At the r2SCAN level, beta-silicon nitride (uniaxially strained by -2.25% along [11-20]) (remark: without LO-TO splitting) shows a highest optical phonon frequency at Γ of 1080 1/cm. Experiment gives unstrained Si3N4 (beta, P63/m) a highest zone-centre phonon of 1045 cm⁻¹ (ceramic, 300 K, micro-Raman).
According to r2SCAN, HgBeZn2S2Se2 in P2 has an average volume per atom of 21 A^3/atom.
According to PBEsol, gallium monoxide in Imm2 (uniaxially strained by +1% along [010]) (remark: without LO-TO splitting) has a highest optical phonon frequency at Γ of 621 1/cm.
According to MACE-MPA-0 (machine-learned potential), Nb6C3N in R3 has an elastic stiffness constant C44 of 118.1 GPa, a Voigt-Reuss-Hill Poisson ratio ν_VRH of 0.321, an isotropic aggregate VP of 7.279 km s⁻¹, an isotropic aggregate VS of 3.740 km s⁻¹ and a Debye characteristic temperature from elastic data of 531.2 K.
At the PBEsol level, CaYAgSSe2 in Cmcm (remark: without LO-TO splitting) shows a highest optical phonon frequency at Γ of 255 1/cm.
According to r2SCAN, InGa4P5 in R3m (uniaxially strained by +2% along [0001]) has an average volume per atom of 22 A^3/atom.
According to PBEsol, NaLiK2S2 in C2 has a d_avg (K site to first-shell neighbours) of 3.083 angstrom.
According to r²SCAN+D3(BJ), In2Ga2S3Se in Cm ((100)-plane biaxial strain: +3%) has an average volume per atom of 26 A^3/atom.